Calculated properties

monoclinic NaMnSi2O6 in C2/c by PBE+U -> enthalpy of formation -2.79 eV atom⁻¹
orthorhombic W2Ga2BC in Amm2 by revPBE (remark: doubtful: it includes the strain energy of another functional's geometry) -> enthalpy of formation 0.34 eV atom⁻¹
tetragonal Ba2RuSnO6 in P4/mmm by PBEsol -> enthalpy of formation -2.06 eV atom⁻¹
tetragonal Mn3Fe3Co2 in P-4m2 by PBEsol (remark: doubtful) -> enthalpy of formation 0.06 eV atom⁻¹
tetragonal CsGeBrCl2 in P4/mmm by PBEsol -> enthalpy of formation -1.34 eV atom⁻¹
GeSi6C7 in R3m by PBEsol -> enthalpy of formation -0.17 eV atom⁻¹
hexagonal CsLaTi2Te6 in P-6m2 by SevenNet-l3i5 (machine-learned potential) -> enthalpy of formation -0.89 eV atom⁻¹
hexagonal calcium hydride chloride in P63/mmc by RPBE -> enthalpy of formation -1.36 eV atom⁻¹ [lab value: CaHCl (P4/nmm): formation enthalpy = -504.2 kJ/mol (at 298 K)]
trigonal Mo2V2S7Te in P3m1 by LDA (remark: doubtful: it includes the strain energy of another functional's geometry) -> enthalpy of formation -0.94 eV atom⁻¹
rhombohedral ScYAl2O6 in R32 by MACE-MPA-0 (machine-learned potential) -> enthalpy of formation -3.36 eV atom⁻¹
monoclinic Sn7Si5 in Cm by SevenNet-0 (machine-learned potential) -> enthalpy of formation 0.15 eV atom⁻¹
tetragonal Ba3ZrTi2O9 in P4mm by PW91 (remark: doubtful: it includes the strain energy of another functional's geometry) -> enthalpy of formation -3.35 eV atom⁻¹